NbVPt2 (space group P4/mmm) by PET-OMat-S (machine-learned potential) => volume 15.4 Å³/atom
MgAu₂SiTe₄ (space group I-42m, #121) by OFR2 => volume 29.9 Å³/atom
Sr₃Ca₃CoCu₂Al₃ (space group Cm, #8) by GGA-PBEsol => volume 29.6 Å³/atom
TaVGe (space group P4/nmm, #129) by HSE => volume 15.1 Å³/atom
PbO2 (space group I41/amd), +1.5% biaxial strain in the (100) plane by PET-MAD-S 1.6 (machine-learned potential) => volume 16.4 Å³/atom; vs experimental value: unstrained PbO2 (P42/mnm): volume 13.87 Å³/atom (diffraction)
MgYFe₄ (space group F-43m, #216) by GGA-PBEsol => volume 14.1 Å³/atom
wolframite-type GaNbO₄ by DFT-LDA => volume 10.4 Å³/atom; vs experimental value: GaNbO4 (C2): volume 12.59 Å³/atom (diffraction)
BaPtZn (space group P6₃/mmc, #194) by GGA-PBEsol => volume 25.0 Å³/atom